At the optB88-vdW level, Mo2As2P (No. 44) (Imm2-type order, 30% pairs of dissimilar atoms) (remark: doubtful: it includes the strain energy of another functional's geometry) shows a formation energy of -0.3 eV/atom.
At the PET-OMat-S (machine-learned potential) level, Ni2Mo2Si3Ge (No. 99) shows a formation energy of -0.1 eV/atom.
At the HSE06+D3 level, perfluoronaphthalene (C10F8) shows a calculated smallest direct gap of 4.078 eV.
According to r²SCAN, MgCu2SiSe4 (No. 31) has a longest distance from Si to its first shell of neighbours of 2.300 Å.
At the rigid-ion Morse (force field) level, BaTi2O5 (No. 12) (pressure: 12 GPa) shows a volume of 12 Å³/atom. In experiments on BaTi2O5 (C2/m) at ambient pressure, the volume is 12.68 Å³/atom (diffraction).
According to WC, Cs2LiVI6 (No. 164) (+3% [0001] uniaxial strain) has a density of states within about 0.2 eV of the Fermi level of 0.711 states/eV per atom, a spin polarisation near the Fermi level of 100 % and a largest spin moment on one atom of 1.883 μB.
According to LAK, MoW3Te8 (No. 44) ((010) plane strained biaxially by +2%, remaining dimensions unchanged) has a mean electron effective mass of 0.55 m_e.
According to GGA-PBEsol, YAl3O6 (No. 148) has a hole mass (harmonic mean over directions) of 1.358 m_e, a shear modulus (Hill average) of 104.5 GPa, a Young's modulus (Hill average) of 262.4 GPa, an elastic constant C11 of 399.9 GPa and an elastic constant C12 of 132.9 GPa.